Compound	Symmetry	System	Functional	Remark	Volume per atom [Å^3/atom]	observed
Ba2SrTi3O9	P3m1	-	DFT-PBE	-	13.1	-
Ti2SO	Imm2	under uniaxial strain of +1% in the [100] direction	DFT-PBEsol	-	12.2	-
Bi2Sb2Se3Te3	R3m	under uniaxial strain of +1% in the [11-20] direction	PBE+D3(BJ)	-	29.9	-
anti-K2NiF4-type Sr4Sb2O	-	-	DFT-PBE	-	31.1	-
TiSiO4	P2	-	DFT-PBEsol	-	16.7	-
zinc-blende GaN	F-43m	-	DFT (LDA)	-	11.2	GaN (P63mc): volume 11.52 Å³/atom (diffraction)
Ba2SnTiO6	Fm-3m	-	DFT-r2SCAN	-	13.4	-
TlBiSe2	R-3m	at p = 1.5 GPa	MACE-MPA-0 (machine-learned potential)	-	29.8	-
TiWO5	Amm2	+2.4% (010) biaxial strain	DFT-r2SCAN	-	13.4	-
ZrTi2NbN4	Cmmm	-	DFT-PBEsol	-	10.3	-
NaBiS2	R-3m	-	DFT-PBEsol	-	23.4	-
MgCu4O5	I-4m2	-	PET-OMat-S (machine-learned potential)	-	11.7	-
BiS3	R3m	-	PET-OMat-S (machine-learned potential)	doubtful: it relaxed to a cell whose proportions differ from the given one's by over 8%	28.1	-
zinc-blende CdTe	F-43m	-	LDA+U	-	33.1	volume 34.01 Å³/atom (diffraction)
Tl6SiGeF14	Cmmm	-	DFT-PBEsol	-	16.7	-
NiPd3	Pm-3m	-	DFT-PBEsol	-	13.6	-
KGeBiBr2	P-6m2	at p = 1.5 GPa	DFT-PBE	-	37.0	-
Rb2Co3S4	Fmmm	-	DFT-r2SCAN	-	22.0	-
Na2BiSbO6	R3	-1% biaxial strain in the (0001) plane	DFT-PBE	-	14.2	-
WGeSi	I4mm	-1.5% (001) biaxial strain	DFT-PBEsol	-	13.8	-
rhombohedral InSe	-	-	r2SCAN+D4	-	29.8	-
GaSi3	Fm-3m	-	PET-OMat-S (machine-learned potential)	-	15.8	-
Si4C3Ge	P3m1	-	DFT (LDA)	-	12.6	-
Al2NP	P3m1	+1% (0001) biaxial strain	PET-OMat-S (machine-learned potential)	-	15.5	-